1. (100)-oriented Zr$_{6}$MoAg surface (C2/m), thickness t = 11.6 Å: HSE theoretical energy band gap 0.00 eV
2. (010)-oriented ScAgSnS$_{3}$ surface (Cmcm), thickness t = 13.7 Å: GAM (remark: doubtful: it includes the strain energy of another functional's geometry) surface energy γ 0.12 J/m^2
3. (001)-oriented Sr$_{4}$IrPd surface (C2/c), thickness t = 9.6 Å: MS-B86bl (remark: doubtful: it includes the strain energy of another functional's geometry) surface energy γ 0.39 J/m^2
4. Ga$_{5}$P$_{2}$AsSb$_{2}$ (Imm2): HSE volume 24.1 Å³ per atom
5. MgZnC2N4 (P2/m): vdW-DF2 (remark: doubtful) directional harmonic mean hole mass ⟨1/m$_{h}$*⟩⁻¹ 0.892 m₀
6. Mg$_{2}$In$_{3}$GaO$_{8}$ (R$\bar{3}$m): r²SCAN+rVV10 theoretical widest DOS gap near the Fermi level E$_{F}$ 2.630 eV, theoretical HOMO-LUMO energy gap ΔE$_{HL}$ 2.630 eV
7. (001)-oriented HfTiGe surface (I4/mmm), thickness t = 14.7 Å: HSE work function φ 3.34 eV
8. (100)-oriented Zn$_{3}$SSe$_{2}$ surface (I$\bar{4}$m2), thickness t = 7.8 Å: HISS+SOC theoretical energy band gap 3.43 eV
9. Hf$_{8}$Al$_{3}$GaN$_{4}$ (R$\bar{3}$m): SCAN+rVV10 electronic DOS in a window of about ±0.4 eV centered on the Fermi energy 0.327 states/eV per atom
10. La$_{2}$Cu$_{2}$GeSn (P$\bar{6}$m2), Sb at the Ge position, site fraction 1/4: HISS electronic DOS in a window of about ±0.4 eV centered on the Fermi energy 0.380 states/eV per atom
11. ZrNb$_{3}$CN$_{3}$ (P3m1), neutral C on the N site (site 1 of 3), 32-atom cell, chemical potentials of the pure elements: TM (remark: doubtful: it includes the strain energy of another functional's geometry) formation energy 1.31 eV
12. NiSbAs (Pmn21): MACE-MPA-0 (machine-learned potential) min. optical phonon freq. at Γ (imag. as negative) 95.57 cm-1
13. BaSrPdGa (R3m), (11-20) surface, 4.4 Å film: rev-vdW-DF2 electronic DOS in a window of about ±0.2 eV centered on the Fermi energy 0.834 states/eV per atom
14. TiVN$_{2}$ (P4/mmm): GFN1-xTB (tight binding) elastic Debye temperature θ$_{D}$ 573.6 K
15. Ni3CuAl4 (Pmmm), Ga substituting for Al (next to 8 Ni), 1 in 16: HSE electronic DOS in a window of about ±0.4 eV centered on the Fermi energy 0.246 states/eV per atom
16. Ti$_{3}$Rh$_{2}$In$_{3}$ (P$\bar{6}$2m), Ta at the Ti position, site fraction 1/9: r²SCAN substitutional energy 1.01 eV
17. (10$\bar{1}$0)-oriented Ag$_{2}$Cr$_{2}$TiSe$_{6}$ surface (P$\bar{3}$1m), thickness t = 10.8 Å: r²SCAN (remark: doubtful: it includes the strain energy of another functional's geometry) surface energy γ 0.57 J/m^2
18. HfTi$_{4}$S$_{4}$Se$_{6}$ (P3m1): r²SCAN+D3(BJ)-ATM E$_{form}$ -1.45 eV/atom
19. Mg$_{4}$ScZn$_{5}$ (P4/mmm): r²SCAN theoretical energy band gap 0.00 eV
20. chalcopyrite CdSiSb$_{2}$: SevenNet-l3i5 (machine-learned potential) E$_{form}$ 0.06 eV/atom
21. m-LaVO$_{4}$: DD-r²SCANH theoretical widest DOS gap near the Fermi level E$_{F}$ 6.260 eV, theoretical HOMO-LUMO energy gap ΔE$_{HL}$ 6.260 eV; vs measured: band gap = 3.4 eV (monoclinic monazite, powder, 300 K, diffuse reflectance)
22. Cd$_{3}$ZnS$_{2}$Te$_{2}$ (P3m1): GGA-PBEsol E$_{form}$ -0.49 eV/atom
23. Ba$_{5}$Ca (P4/mmm), neutral He in an interstitial position, 24-atom supercell: r²SCAN electronic DOS in a window of about ±0.4 eV centered on the Fermi energy 1.393 states/eV per atom
24. Cd$_{4}$Zn$_{2}$S$_{3}$Te$_{3}$ (P1), Au at the Cd position (site 3 of 4), site fraction 1/8: GGA-PBEsol substitutional energy 1.68 eV